DFT results

Task: estimate the hybrid DFT (HSE06) result for Pd2USe4 (I41/a).
Answer: theoretical bandgap energy 0.83 eV

Task: estimate the hybrid DFT (HSE06) result for Hf$_{2}$GeSeS$_{4}$ (R$\bar{3}$m).
Answer: theoretical bandgap energy 0.00 eV

Task: estimate the hybrid DFT (HSE06) result for BaGe2Se5 (Fd-3m).
Answer: theoretical bandgap energy 2.36 eV

Q: What does hybrid DFT (HSE06) give for Hg$_{2}$ZnO$_{3}$ (Cmc2$_{1}$) (remark: without spin-orbit coupling)?
A: The theoretical bandgap energy is 0.05 eV.

Q: What does DFT (r2SCAN) give for RbMnN$_{2}$ (Cmce)?
A: The theoretical bandgap energy is 0.00 eV.

Task: estimate the DFT (r2SCAN) result for Ta2WPd (P4/nmm).
Answer: theoretical bandgap energy 0.00 eV

Task: estimate the hybrid DFT (HSE06) result for Ag2GeS2 (C2/m).
Answer: theoretical bandgap energy 0.57 eV

Q: What does DD-r²SCANH with spin-orbit coupling give for Cd2TeSe (R3m)?
A: The theoretical bandgap energy is 1.05 eV.

Q: What does hybrid DFT (HSE06) give for bismuth dioxide (Pnna)?
A: The theoretical bandgap energy is 2.33 eV.
When BiO2 (monoclinic, C2/c) is measured, the optical gap is 2.0 eV (powder, UV-Vis diffuse reflectance).

Task: estimate the DFT (r2SCAN) result for Mo$_{3}$Pd$_{25}$In$_{4}$ (Pm$\bar{3}$m).
Answer: theoretical bandgap energy 0.00 eV

Q: What does DFT (r2SCAN) give for D022 hafnium trialuminide?
A: The theoretical bandgap energy is 0.00 eV.

Task: estimate the DFT (r2SCAN) result for TaNb$_{4}$Pb (Pmmn).
Answer: theoretical bandgap energy 0.00 eV

Task: estimate the DFT (r2SCAN) result for BaZr$_{2}$CAs$_{2}$ (P4/mmm).
Answer: theoretical bandgap energy 0.00 eV

Q: What does r²SCAN+rVV10 give for Zn$_{2}$Ti$_{3}$O$_{8}$ (P6$_{3}$mc)?
A: The theoretical bandgap energy is 2.72 eV.

Q: What does an optimally tuned hybrid with spin-orbit coupling give for Lu$_{2}$HfO$_{4}$Se (R$\bar{3}$m)?
A: The theoretical bandgap energy is 4.22 eV.

Q: What does hybrid DFT (HSE06) give for indium monotelluride (P2/m)?
A: The theoretical bandgap energy is 1.50 eV.
In the lab, InTe (I4/mcm) shows a band gap of 0.22 eV (polycrystal, optical absorption).

Q: What does hybrid DFT (HSE06) give for YCu$_{2}$ScTe$_{2}$Se$_{2}$ (P3m1)?
A: The theoretical bandgap energy is 1.42 eV.

Q: What does hybrid DFT (HSE06) give for delafossite NdCuO$_{2}$ (remark: 4f levels left out)?
A: The theoretical bandgap energy is 3.77 eV.
Experimentally, it has an optical gap of 3.14 eV (powder).

Task: estimate the r²SCAN+rVV10 result for germanium monosulfide (Pbcn).
Answer: theoretical bandgap energy 1.17 eV
Experimentally, GeS (orthorhombic, Pnma) has a band gap of 1.8 eV.

Q: What does hybrid DFT (HSE06) give for La$_{2}$NH$_{3}$ (Pn$\bar{3}$m)?
A: The theoretical bandgap energy is 1.12 eV.

Task: estimate the r²SCANh result for Sr$_{7}$PdSn$_{8}$O$_{24}$ (P4mm).
Answer: theoretical bandgap energy 2.83 eV

Q: What does hybrid DFT (HSE06) give for ZrTaVIr$_{3}$Sn$_{2}$Bi (Cm)?
A: The theoretical bandgap energy is 1.50 eV.

Q: What does DFT (r2SCAN) give for Cu6PdO8 (Immm)?
A: The theoretical bandgap energy is 0.00 eV.

Task: estimate the DFT (r2SCAN) result for TaV$_{26}$N$_{27}$ (P$\bar{6}$m2).
Answer: theoretical bandgap energy 0.00 eV